{"compound": "B2 RuGa", "method": "r²SCAN-L", "spin magnetic moment of Ru [μ_B]": 0.00}
{"compound": "pyrite-type RuO₂", "method": "DFT-LDA", "spin magnetic moment of Ru [μ_B]": 0.00}
{"compound": "nine-layer rhombohedral BaRuO₃", "method": "revPBE+D3", "spin magnetic moment of Ru [μ_B]": 0.62}
{"compound": "layered perovskite Sr₂RuO₄", "method": "rev-vdW-DF2", "spin magnetic moment of Ru [μ_B]": 0.00}
{"compound": "Ba₄Ru₃O₁₀", "space_group": "Cmce", "method": "r²SCAN0", "spin magnetic moment of Ru [μ_B]": 1.48, "expt.": "ordered moment = 1 μB (for Ru, roughly, the largest, on the Ru at the trimers' ends)"}